Calculated properties

We ran DFT-HSE06 on tetragonal BaSrMnO₄ (space group No. 107) and found that its computed widest gap near the Fermi level is 2.070 eV, its computed gap between filled and empty levels is 2.070 eV and its largest spin moment on one atom is 2.745 μB.
Experiment gives undoped CaMoO4 (I41/a) a band gap of 4.76 eV (single crystal, optical absorption edge). We ran DFT-HSE06 on a potassium-for-calcium substitution in scheelite-type CaMoO₄ (1 out of 4) and found that its computed widest gap near the Fermi level is 4.097 eV, its computed gap between filled and empty levels is 0.518 eV, its net spin moment of the cell is 1 μB and its largest spin moment on one atom is 0.230 μB.
When monoclinic Al₇P₅As₂ (space group No. 8) is calculated with DFT-r2SCAN, the lattice constant a is 17.05 Å, the lattice constant b is 3.915 Å and the lattice constant c is 9.582 Å.
We ran DFT-PBEsol on a neutral nickel vacancy (next to 4 Fe, 4 Ni and 4 Pt) in orthorhombic Fe₃Pt₂Ni₃ (space group No. 47) (supercell size: 32 atoms) and found that its density of states within about 0.4 eV of the Fermi level is 0.866 states/eV per atom, its spin polarisation near the Fermi level is -32.76 % and its largest spin moment on one atom is 3.024 μB.
We ran HSE06+D3(BJ) on VPtS4 (space group C2/m) and found that its net magnetic moment is 0.17 μB per atom.
When a neutral Pt-on-Pd antisite (5-fold site) in Ca2PtPd3Si4 (space group P-4m2) (40-atom cell, from the pure elements) is calculated with WC (remark: doubtful: it includes the strain energy of another functional's geometry), the formation energy is -0.61 eV.
We ran r²SCAN+rVV10 on a cadmium-for-tin substitution in tetragonal RhSn₂ (space group No. 140) (1 out of 16) and found that its density of states within about 0.4 eV of the Fermi level is 0.378 states/eV per atom.
We ran DFT-r2SCAN on a tin-for-gallium substitution in tetragonal PtPdAgGa (space group No. 99) (1 out of 8) and found that its lattice constant a is 2.946 Å, its lattice constant c is 7.154 Å, its mean distance from the doped site to its 12 nearest neighbours is 2.772 Å and its change in volume per atom is 1.542 %.
When a neutral tungsten-on-vanadium antisite defect (5-fold site) in monoclinic W₂V₂S₅Te₃ (space group No. 6) (24-atom supercell, referenced to the pure elements) is calculated with DFT (LDA) (remark: doubtful: it includes the strain energy of another functional's geometry), the formation energy is 0.32 eV.
Experiment gives Ba2ZnBi2 (Ibam) a volume of 36.96 Å³/atom (200 K, diffraction). We ran DFT-PBEsol on Ba2ZnBi2 (space group Cmc21) and found that its volume is 36.9 Å³ per atom.
When a (010)-oriented film of Sc₂PtPdGa₄ (~8 Å thick, indexed on the ordered crystal's axes) is calculated with vdW-DF-C09, the work function is 4.18 eV.
We ran DFT-r2SCAN on trigonal LiLuSTe(11-20) (space group No. 156) (8.2 Å thick film) and found that its ionization potential is 5.53 eV.
We ran DFT-r2SCAN on rhombohedral InBiTe₂(11-20) (space group No. 160) (8.8 Å thick film) and found that its surface energy is 0.25 J/m².
When tetragonal TaPt₂ (space group No. 139) is calculated with DFT-r2SCAN, the density of states within about 0.4 eV of the Fermi level is 0.360 states/eV per atom.
We ran DFT-PBEsol on a tin-for-aluminum substitution in monoclinic AlBiS₂ (space group No. 12) (1 out of 8) (remark: doubtful) and found that its substitution energy is 2.22 eV.
When orthorhombic Sc₆FeZn₅ (space group No. 71) is calculated with DFT-PBEsol (remark: without LO-TO splitting), the highest zone-center phonon frequency is 251 cm⁻¹.
We ran SOGGA on a neutral nitrogen-on-carbon antisite defect in hexagonal Nb₂CN (space group No. 187) (32-atom supercell, referenced to the pure elements) (remark: doubtful: it includes the strain energy of another functional's geometry) and found that its formation energy is -1.65 eV.
When tetragonal MgZnO₂(100) (space group No. 115) (14.6 Å thick film) is calculated with DFT-PBEsol, the surface energy is 1.22 J/m².
When an arsenic-for-selenium substitution in a sheet of BeSe (5.56% As-doped) is calculated with DFT-HSE06, the computed widest gap near the Fermi level is 3.424 eV and the computed gap between filled and empty levels is 0.000 eV.
When a neutral tin vacancy in rhombohedral Ag₃CuCo₂Sn₂ (space group No. 166) (supercell size: 32 atoms) is calculated with HISS, the density of states within about 0.4 eV of the Fermi level is 0.216 states/eV per atom, the spin polarisation near the Fermi level is -4.65 % and the largest spin moment on one atom is 1.976 μB.
We ran DFT-r2SCAN on a cadmium-for-bismuth substitution (site 1 of 2) in orthorhombic Bi₃InTe₆ (space group No. 36) (1 out of 12) and found that its computed widest gap near the Fermi level is 0.409 eV and its computed gap between filled and empty levels is 0.000 eV.
When a tin-for-palladium substitution in 1T-PdSe₂ (1 out of 9) is calculated with DFT-r2SCAN (remark: doubtful: it includes the strain energy of another functional's geometry), the substitution energy is 0.02 eV.
We ran DFT-PBEsol on a platinum-for-indium substitution in thortveitite-type In₂Ge₂O₇ (space group No. 12) (1 out of 6) and found that its substitution energy is 4.53 eV.
When monoclinic Ti₂NbPd₈(001) (space group No. 12) (12.0 Å thick film) is calculated with DFT-PBEsol, the work function is 4.13 eV.
We ran DFT-r2SCAN on monoclinic InAlS₂ (space group No. 5) and found that its hole mass (harmonic mean over directions) is 1.399 m_e.
When a hafnium-for-niobium substitution (site 3 of 4) in triclinic Ta₂Nb₄As₃P₃ (space group No. 1) (1 out of 16) is calculated with MS0, the density of states within about 0.4 eV of the Fermi level is 0.288 states/eV per atom.
We ran PBEsol+U on rhombohedral Li₃CuCl₄ (space group No. 160) and found that its mean electron effective mass is 0.46 electron masses.
We ran DFT (LDA) on a 2D sheet of monoclinic InGa₃Se₄ (space group No. 8) (2-layer) and found that its mean electron effective mass is 0.13 electron masses.
We ran PET-OMat-S (machine-learned potential) on the (110) surface of Y5Au4Al (space group P4/mmm) (5.0 Å film) and found that its surface energy is 0.88 J/m².
We ran DFT-r2SCAN on cubic Cr₂Pt₆B(111) (space group No. 225) (4.6 Å thick film) (remark: doubtful: the result may have an error that comes from the set-up or the analysis) and found that its largest spin moment on one atom is 3.496 μB.
When monoclinic ScBi₂S₄Cl(010) (space group No. 12) (7.8 Å thick film) is calculated with HISS, the ionization potential is 7.22 eV.
When a 2D sheet of monoclinic CdGeBr₄ (space group No. 12) (2-layer) is calculated with DFT (LDA), the ionization potential is 6.65 eV.